PET-MAD-S 1.6 (machine-learned potential) predicts that B2AsSb (space group R3m, no. 160) has an average volume per atom of 16 A^3/atom.
SOGGA gives HfNi (space group P4/nmm, no. 129) an average volume per atom of 15 A^3/atom.
DFT (PBEsol) predicts that Ge3SiC4 (space group Pm) has an average volume per atom of 12 A^3/atom.
r2SCAN meta-GGA predicts that Pt2MgGa (space group P4/mmm, no. 123) has an average volume per atom of 15 A^3/atom.
MACE-MPA-0 (machine-learned potential) predicts that RbSiH2 (space group C2, no. 5) has an average volume per atom of 23 A^3/atom.
DFT (PBEsol) gives Sn2Si3 (space group Imm2, no. 44) an average volume per atom of 25 A^3/atom.
DFT (PBEsol) predicts that LaAgCdSb2 (space group P3m1, no. 156) has an average volume per atom of 27 A^3/atom.
DFT-LDA gives YAuZnAl2 (space group I4mm, no. 107) an average volume per atom of 18 A^3/atom.
r2SCAN+D3(BJ) gives TeSe2 (space group R-3m, no. 166) (under uniaxial strain of +1.5% in the [1-100] direction) an average volume per atom of 28 A^3/atom.
Stillinger-Weber (force field) gives CdHg3Te4 (space group R3m, no. 160) (under an applied pressure of 0.5 GPa) an average volume per atom of 33 A^3/atom.
HSE06 hybrid DFT predicts that Ba2AuP (space group R-3m) has an average volume per atom of 38 A^3/atom.
HSE06 hybrid DFT predicts that bismuth orthoniobate (space group C2/c, no. 15) (ε_biax = +1% in the (001) plane) has an average volume per atom of 13 A^3/atom. When unstrained BiNbO4 (P-1) is measured, the volume is 13.55 Å³/atom (diffraction).